NbZr(001) slab (space group #11), film thickness 11.3 Å by PBEsol => theoretical VBM–CBM gap 0.00 eV
AlNO₄(100) slab (space group #82), film thickness 4.6 Å by PBE0@PBE => theoretical VBM–CBM gap 5.77 eV
TiGeO₄(100) slab (space group #31), film thickness 7.3 Å by HSEsol => theoretical VBM–CBM gap 3.33 eV
SnGeSSe₃, atomically thin sheet by HSE06 => theoretical VBM–CBM gap 0.97 eV
GaAlIn₄Se₆, atomically thin sheet by PBE => theoretical VBM–CBM gap 1.82 eV
MgZn2O3 (space group Imm2) by LDA => theoretical VBM–CBM gap 1.46 eV [measured: MgZn2O3 (alloy, P63mc): band gap = 3.99 eV (film, optical transmission)]
RuRhCoAl3 (space group Amm2), (010) surface, 8.3 Å film by PBE => theoretical VBM–CBM gap 0.00 eV
In2GaP3 (space group P3m1), (11-20) surface, 10.1 Å film by HSE06@PBE => theoretical VBM–CBM gap 1.69 eV
Si₂CN₄(100) slab (space group #41), film thickness 13.8 Å by HSE06@PBE => theoretical VBM–CBM gap 5.14 eV
monoclinic HfO₂ (space group #14) by vdW-DF-cx => theoretical VBM–CBM gap 4.06 eV [measured: band gap = 5.8 eV (monoclinic)]
SnCu₃(0001) slab (space group #194), film thickness 8.5 Å by LDA => theoretical VBM–CBM gap 0.00 eV [measured: bulk SnCu3 (Cmcm): band gap = 0 eV (metallic, no gap)]
BiCo₂Zr₂Sb (space group #115) by HSE06 => theoretical VBM–CBM gap 1.42 eV
BiSb₃Se₂Te₄ (space group #8), atomically thin sheet, 2 ML by PBEsol+D3(BJ) => theoretical VBM–CBM gap 0.39 eV
ilmenite TiFeO3 (space group R-3), (10-11) surface, 8.3 Å film by HSEsol => theoretical VBM–CBM gap 1.77 eV
Li₄PH (space group #88) by HSE06@PBE => theoretical VBM–CBM gap 1.92 eV
K4Br3Cl (space group Im-3m) by GW (G0W0 from PBE) => theoretical VBM–CBM gap 6.74 eV
SiTe₂(110) slab (space group #122), film thickness 20.0 Å by PBE0@PBE => theoretical VBM–CBM gap 2.17 eV
TiO₂-II(100) slab, film thickness 4.5 Å by PBE0 => theoretical VBM–CBM gap 5.51 eV [measured: TiO2 (Pbcn): band gap = 3.18 eV (powder, nanostructure, valence-loss EELS and UV-VIS diffuse reflectance)]
GeSiO4 (space group C2221) by HSE06@PBE => theoretical VBM–CBM gap 5.94 eV
Pb₅S₄Se(110) slab (space group #139), film thickness 11.8 Å by LDA => theoretical VBM–CBM gap 0.86 eV
alpha-ZrSi(001) slab (space group #62), film thickness 7.9 Å by LDA => theoretical VBM–CBM gap 0.00 eV [measured: bulk ZrSi (B27, Pnma): band gap = 0 eV (metallic, no gap)]
ZnMgS₂ (space group #115) by PBE => theoretical VBM–CBM gap 2.55 eV
MnP-type PtSi(010) slab, film thickness 10.8 Å by AM05 => theoretical VBM–CBM gap 0.00 eV [measured: bulk PtSi (B31, Pnma): band gap = 0 eV (a metal, no gap)]
GaS (space group #166), atomically thin sheet, 4 ML by HSE06 => theoretical VBM–CBM gap 2.56 eV [measured: GaS (3-layer polytype, R-3m): band gap = 2.55 eV (film, room-temperature photoluminescence)]
Al₅InN₆ (space group #12) by HSE06@PBE => theoretical VBM–CBM gap 4.57 eV
NiSi2, (111) film, about 12 Å thick, with Cu for the outermost Si by WC => theoretical VBM–CBM gap 0.00 eV
GeSnO4 (space group Cmmm), (100) surface, 9.8 Å film by PBEsol => theoretical VBM–CBM gap 0.51 eV
InGa3AlP5 (space group R3m), (11-20) surface, 7.8 Å film by HSE06 => theoretical VBM–CBM gap 2.01 eV
Ga₄Te₂SeS (space group #8) by HSE06@PBE => theoretical VBM–CBM gap 1.05 eV
GeBi₂Te₄ (space group #166), atomically thin sheet, 2 ML by HSE06 => theoretical VBM–CBM gap 0.99 eV [measured: bulk GeBi2Te4 (R-3m): band gap = 0.18 eV]
α-PbO by r2SCAN => theoretical VBM–CBM gap 1.61 eV [measured: band gap = 1.96 eV (α, direct)]
Li2SnN2 (space group P-3m1), (11-20) surface, 8.1 Å film by HSE06 => theoretical VBM–CBM gap 1.66 eV